First-principles data

rhombohedral Y4CuZn2Ga intermetallic (space group R-3m), (11-20) facet, slab thickness = 12.4 Å | HSE03 | vacuum work function 3.56 eV
tetragonal W4Pt5Cu intermetallic (space group P4/mmm) | HISS | calculated band gap 0.00 eV
trigonal LaYZn2In2 intermetallic (space group P-3m1) | DFT-PBEsol | lowest Γ-point phonon frequency excluding acoustic modes (imaginary reported as negative) -66.42 1/cm
rhombohedral Sr3SeF3 (space group R-3) | DFT-HSE06 | calculated widest gap in the density of states around E_F 2.360 eV | calculated energy gap between occupied and unoccupied states 1.344 eV
tetragonal La4SbSe3 (space group I4/mmm), Bi dopant on a Sb site (Bi_Sb), 1 of 5 replaced | r2SCAN+SOC | density of states N(E) averaged over approximately E_F ± 0.4 eV 0.561 states/eV per atom
orthorhombic lithium oxide LiO2 (space group Pbca) | DFT-r2SCAN | cell length a 5.117 Å | b lattice parameter 5.946 Å | c lattice constant 7.373 Å | crystal density 2.306 g/cm³ | mean nearest-neighbor separation 1.551 Å | smallest interatomic separation 1.338 Å
TaRuB (space group Pmma), neutral B vacancy (9-fold site), 36-atom cell | DFT-PBEsol | density of states N(E) averaged over approximately E_F ± 0.4 eV 0.438 states/eV per atom
Au3Cu3Ga (space group P63/m), (0001) surface, 4.5 Å film | DFT-r2SCAN | density of states N(E) averaged over approximately E_F ± 0.2 eV 0.307 states/eV per atom
tetragonal Ta8V intermetallic (space group I4/mmm), Sc dopant on a Ta site (Sc_Ta) (14-fold site), 1 of 24 replaced | r2SCAN+SOC (remark: doubtful: it includes the strain energy of another functional's geometry) | substitution energy E_sub 0.70 eV
wurtzite CdTe (space group P63mc) | HSE06@PBE | calculated widest gap in the density of states around E_F 1.446 eV | calculated energy gap between occupied and unoccupied states 1.446 eV [experiment: CdTe (wurtzite, P63mc): band gap 1.53 eV (nanostructure, micro-photoluminescence)]
tungsten molybdenum vanadium oxide W2MoVO8, (010) film, film thickness ~10 Å, plane indexed on the ordered lattice, S replacing the outermost O atoms | DFT-PBEsol (remark: doubtful: the cells may be in different spin or electronic states, so their differences needn't come from the stated change) | magnetic moment 0.02 μB per atom
rhombohedral Al (space group R-3m), (0001) facet, slab thickness = 14.0 Å | MEAM (force field) | E_surf 0.55 J/m2 [experiment: Al (Fm-3m): mean surface energy 0.98 J/m²]